Calculated properties

| Formula | Space group | System | experimental value | Functional | Remark | Calculated E$_{g}$ [eV] |
|---|---|---|---|---|---|---|
| MgCdCr$_{4}$Se$_{8}$ | F$\bar{4}$3m | - | - | r²SCAN0 | - | 2.19 |
| TiNb$_{2}$N$_{3}$ | Cmcm | - | - | PBEsol | - | 0.00 |
| wurtzite AlSb | P63mc | (11-20) surface, 6.6 Å film | bulk AlSb (F-43m): band gap = 1.68 eV (27 K) | HSE06@PBE | - | 1.11 |
| fluorite-type CoSi$_{2}$ | Fm$\bar{3}$m | (111) face, 18.4 Å slab | - | r²SCAN+rVV10 | - | 0.00 |
| Pb3SnO4 | Pm | sheet, 2 layers | - | LDA | - | 1.55 |
| Ta2NbN3 | R32 | - | - | AM05 | - | 0.00 |
| GaAs | R$\bar{3}$m | - | GaAs (phase not stated): band gap = 1.4 eV (n+ layer, rounded value) | PBE0@PBE | - | 1.31 |
| ZrSn$_{3}$Se$_{2}$S$_{6}$ | C2/m | - | - | r2SCAN | - | 0.76 |
| γ-InSe | R3m | - | band gap = 1.32 eV (rhombohedral, indirect) | HSE06@PBE | - | 0.86 |
| α-quartz SiO2 | P3221 | - | band gap = 9.0 eV (quartz, approximate) | PBEsol | - | 5.70 |
| Sn$_{4}$S$_{5}$Se$_{3}$ | Pm | freestanding sheet, 2-layer stack | bulk SnS1.25Se0.75 (alloy, P-3m1): optical gap = 1.71 eV (300 K, piezoreflectance) | GLLB-SC | - | 1.62 |
| SnGeSSe | Pm | sheet, 2 layers | - | HSE06@PBE | - | 1.28 |
| InGaNSb | R3m | (11$\bar{2}$0) face, 7.7 Å slab | - | PBEsol | doubtful: the gap is so narrow that the bands may be crossed or inverted | 0.11 |
| HfZrSnSe$_{6}$ | Cm | - | - | LDA | - | 0.00 |
| FePtNi6 | Fm-3m | - | - | PBEsol | - | 0.00 |
| Cd$_{2}$MgZnSn$_{4}$O$_{12}$ | R3 | - | - | r2SCAN | - | 1.92 |